First-principles data

Sr2YCu2AlO7 [No. 46] by r2SCAN meta-GGA → average volume per atom 12.7 A^3/atom
Ca2LaPt [Pnma] by r2SCAN meta-GGA → average volume per atom 31.5 A^3/atom
ZrAgZn11 [No. 12] by r2SCAN meta-GGA → average volume per atom 14.9 A^3/atom
Fr3MoF6 [No. 225] by r2SCAN+U → average volume per atom 23.8 A^3/atom
VZn [No. 123] by r2SCAN meta-GGA → average volume per atom 13.8 A^3/atom
Pb2P2S6 [P21/c] by r2SCAN meta-GGA → average volume per atom 23.9 A^3/atom
ScSnO2F [P4mm] by r2SCAN meta-GGA → average volume per atom 14.7 A^3/atom
AuSnAs2 [C2/m] by r2SCAN meta-GGA → average volume per atom 22.5 A^3/atom
La4MnGa12 [No. 229] by r2SCAN meta-GGA → average volume per atom 21.0 A^3/atom
Ca2MgGa3Al4 [No. 115] by r2SCAN meta-GGA → average volume per atom 20.6 A^3/atom
V4AuGeN2 [No. 187] by r2SCAN meta-GGA → average volume per atom 12.1 A^3/atom
CaMg4Pd [Pmma] by r2SCAN meta-GGA → average volume per atom 23.5 A^3/atom
Ta4AuSiC2 [No. 187] by r2SCAN meta-GGA → average volume per atom 14.3 A^3/atom
Cs3Li2Br5 [No. 44] by r2SCAN+rVV10 → average volume per atom 33.0 A^3/atom
Ba2Eu(AsO4)2 [No. 166] by r2SCAN meta-GGA → average volume per atom 15.3 A^3/atom
Ta5Nb2Co6 [No. 166] by r2SCAN meta-GGA → average volume per atom 14.2 A^3/atom
YFe [No. 62] by r2SCAN meta-GGA → average volume per atom 22.1 A^3/atom
Zr4MoRu3 [No. 123] by r2SCAN meta-GGA → average volume per atom 17.6 A^3/atom
CaOsSi [No. 129] by r2SCAN meta-GGA → average volume per atom 20.2 A^3/atom
CaRuIn4 [Cmcm] by r2SCAN meta-GGA → average volume per atom 23.4 A^3/atom
Fe4RhIr3 [No. 47] by r2SCAN meta-GGA → average volume per atom 13.3 A^3/atom
Rb3Ag4Cl9 [No. 166] by r2SCAN+rVV10 → average volume per atom 26.2 A^3/atom
Na3UNp2N6 [No. 12] by r2SCAN meta-GGA → average volume per atom 14.9 A^3/atom
Ca3OTe2 [No. 15] by r2SCAN+rVV10 → average volume per atom 26.9 A^3/atom
Tl2InCl3 [No. 63] by r2SCAN+rVV10 → average volume per atom 30.4 A^3/atom
C6H3B3F9K3 [No. 2] by r2SCAN+rVV10 → average volume per atom 12.6 A^3/atom; vs lab value: volume 13.35 Å³/atom (173 K, diffraction)
K2VBr2Cl4 [No. 87] by r2SCAN+U+rVV10 → average volume per atom 26.5 A^3/atom
Rb6OBr4 [R-3c] by r2SCAN+rVV10 → average volume per atom 35.8 A^3/atom; vs lab value: volume 36.95 Å³/atom (diffraction)
K2Sr3Br8 [No. 12] by r2SCAN+rVV10 → average volume per atom 39.6 A^3/atom
RhVSe4 [No. 31] by r2SCAN+rVV10 → average volume per atom 20.4 A^3/atom
ZnFeO3 [No. 2] by r2SCAN+U → average volume per atom 10.1 A^3/atom
K2Tl2CdF6 [No. 12] by r2SCAN meta-GGA → average volume per atom 20.3 A^3/atom